When NbMo3Se8 (niobium molybdenum selenide) (space group Pmm2) ((001)-plane biaxial strain: -0.75%) is calculated with r²SCAN+D3(BJ) (remark: doubtful), the mean density of states in a window of roughly ±0.4 eV centred on EF is 0.257 states/eV per atom.
When rutile SnO2 (space group P42/mnm) (+1.5% axial strain in the [001] direction) is calculated with PBEsol, the total energy per atom referenced to zero strain is 2.398 meV per atom and the applied uniaxial stress (σ > 0 for tension) is 4.290 GPa.
When Cu3In5 intermetallic (space group Pm) ((001) biaxial strain, ε∥ = -1.5%, ε⊥ = 0) is calculated with PET-OMat-S (machine-learned potential), the total energy per atom referenced to zero strain is 3.782 meV per atom and the half-trace of the in-plane stress tensor (compression negative) is -2.013 GPa.
As measured, Au (Fm-3m) has a volume of 16.96 Å³/atom (diffraction). When body-centered cubic Au is calculated with EAM (force field), the mean atomic volume is 16.7 Å³/atom.
We ran PBE on ordered Si0.5Ge0.25Sn0.25 (space group P-4m2) ((001)-plane biaxial strain: -1.2%) (remark: without LO-TO splitting) and found that its highest phonon wavenumber at q = 0 (without LO–TO splitting) is 373 1/cm.
As measured, HfSi (Pnma) has a volume of 16.97 Å³/atom (diffraction). We ran PET-OMat-S (machine-learned potential) on HfSi (space group Cmmm) (remark: doubtful: it relaxed to a cell whose proportions differ from the given one's by over 8%) and found that its mean atomic volume is 17.8 Å³/atom.
We ran PBE on TaSbO5 (space group Pmc21) (remark: doubtful: the gap is so narrow that the bands may be inverted) and found that its orientationally averaged effective hole mass (harmonic average) is 2.203 m_e.
We ran LDA (VWN) on Pd2Ge (space group Pnma) and found that its mean density of states in a window of roughly ±0.4 eV centred on EF is 0.224 states/eV per atom.
When Ga3AlIn4N7P (space group Pm) ((001)-plane biaxial strain: +3%) is calculated with PBE, the longest P bond length in the first coordination shell is 2.494 Å and the strain component in the direction normal to (001) is -2.303 %.
When Ba4Nb2O9 (barium niobium oxide) (space group P63/m) is calculated with optB88-vdW, the calculated lowest direct bandgap is 3.637 eV.
We ran PBE+U on Gd2OsSi3 (gadolinium osmium silicide) (space group P63/mmc) and found that its formation energy from the elements is -0.65 eV atom⁻¹.
When Sr3ZrTi2O9 (space group P-3m1) (+0.75% shear strain between [11-20] and [0001]) is calculated with HSE06, the calculated lowest direct bandgap is 3.979 eV.